Calculated properties

LDA (VWN) run on MgMnPt₂ intermetallic (space group Pmmm), at 1.5 GPa finished: density of states within about 0.4 eV of the Fermi energy = 0.397 states/eV per atom, maximum spin magnetic moment on a single atom = 3.776 Bohr magnetons
PET-MAD-S 1.6 (machine-learned potential) run on Pb₃S₃TeZn (space group R3m) finished: volume = 29.1 Å^3/atom
PBEsol+DMFT run on L12 Rh₃Zr (space group Pm-3m), +1.2% biaxial strain in the (111) plane finished: largest long-lived d-shell local moment in the paramagnetic state = 0.072 Bohr magnetons, largest instantaneous d-electron local moment = 1.252 Bohr magnetons, mass enhancement m*/m = 1.120
vdW-DF-C09 run on indium lead iodide In₂PbI₆ (space group R3) finished: wavenumber of the lowest-lying optical phonon at the Brillouin zone centre (negative if imaginary) = 28.77 cm^-1
DFT-PBEsol run on strontium oxide SrO (space group Pm-3m) finished: calculated band gap E_g = 2.71 eV [observed: SrO (Fm-3m): band gap 5.8 eV]
DFT-PBEsol run on YIn intermetallic (space group Cmcm) finished: wavenumber of the lowest-lying optical phonon at the Brillouin zone centre (negative if imaginary) = 68.27 cm^-1
DFT-r2SCAN run on Be2HgZnS4 (space group P3m1) (remark: without LO-TO splitting) finished: highest phonon wavenumber at q = 0 (without LO–TO splitting) = 617 cm^-1
rVV10 run on TaSn3S4Se4 (space group P3m1) finished: volume = 25.5 Å^3/atom
HISS run on ordered AlAs₀.₅P₀.₅ (space group P-4m2) finished: calculated band gap E_g = 2.20 eV
DD-RSH-CAM run on magnesium aluminum oxide MgAl₂O₄ (space group R3m) finished: calculated band gap E_g = 8.74 eV
PET-OMat-S (machine-learned potential) run on LaScPt₂Zn intermetallic (space group F222) finished: volume = 21.2 Å^3/atom
DFT-PBEsol run on titanium niobium silicide TiNbSi₂ (space group C2/m) finished: density of states within about 0.2 eV of the Fermi energy = 0.563 states/eV per atom, ⟨v_F⟩ = 4.668 10⁵ m/s, VRH shear modulus G = 66.19 GPa, Young's modulus (Voigt–Reuss–Hill average) = 174.1 GPa, ħω_p (directional average) = 5.372 eV, directionally averaged resistivity–mean free path product = 10.19 10⁻¹⁶ Ω m²
rVV10 run on Ca₂IrNi intermetallic (space group R3m) finished: wavenumber of the lowest-lying optical phonon at the Brillouin zone centre (negative if imaginary) = 125.0 cm^-1
PBEsol+D4 run on BrCl₂K (space group P6₃/mmc), on the lattice of RbBrCl2 (remark: without LO-TO splitting) finished: highest phonon wavenumber at q = 0 (without LO–TO splitting) = 301 cm^-1
WC run on Ca₂Cu₃ intermetallic (space group P-3m1) (remark: without LO-TO splitting) finished: highest phonon wavenumber at q = 0 (without LO–TO splitting) = 262 cm^-1
B3LYP run on scheelite-type MoO₄Pb finished: volume = 15.7 Å^3/atom [observed: volume 14.88 Å³/atom (diffraction)]
DFT-PBEsol run on Y₂Zr₄Pt₅Rh intermetallic (space group I4/mmm) finished: density of states within about 0.4 eV of the Fermi energy = 0.819 states/eV per atom, VRH shear modulus G = 38.27 GPa, Young's modulus (Voigt–Reuss–Hill average) = 105.2 GPa, maximum phonon frequency at Γ (simulation cell) = 203.0 cm^-1, Voigt-Reuss-Hill Poisson ratio ν_VRH = 0.375, aggregate compressional wave velocity V_P = 4.021 km s⁻¹
EAM (force field) run on Pt3CuAl2 (space group P3m1), +1.2% biaxial strain in the (0001) plane (remark: doubtful: it relaxed to a cell whose proportions differ from the given one's by over 8%) finished: volume = 14.7 Å^3/atom
PET-OMat-S (machine-learned potential) run on Co₂RhAl₃ intermetallic (space group Cmmm) (remark: without LO-TO splitting) finished: highest phonon wavenumber at q = 0 (without LO–TO splitting) = 373 cm^-1
DFT-PBEsol run on NbAu intermetallic (space group P4/mmm) finished: compression modulus = 199 GPa
MACE-MPA-0 (machine-learned potential) run on Nb3TiMo4 (space group P4/mmm) finished: formation energy per atom = -0.11 eV/atom
optB88-vdW run on Ni₂PtAg₃Bi₆ intermetallic (space group R-3), +1% biaxial strain in the (0001) plane finished: density of states within about 0.4 eV of the Fermi energy = 0.416 states/eV per atom
DFT-r2SCAN run on Li₃Lu₂Pb₃Pt₃Sc (space group Imm2) finished: ρ = 12.09 g cm⁻³, average distance from each atom to its closest neighbor = 2.850 Å, cell length a = 4.719 Å, lattice constant b = 14.15 Å, c-axis lattice parameter = 6.670 Å, mean first-shell distance at the Pb site = 2.978 Å
PET-OMat-S (machine-learned potential) run on rubidium tin phosphide RbSnP (space group P3m1) (remark: without LO-TO splitting) finished: highest phonon wavenumber at q = 0 (without LO–TO splitting) = 289 cm^-1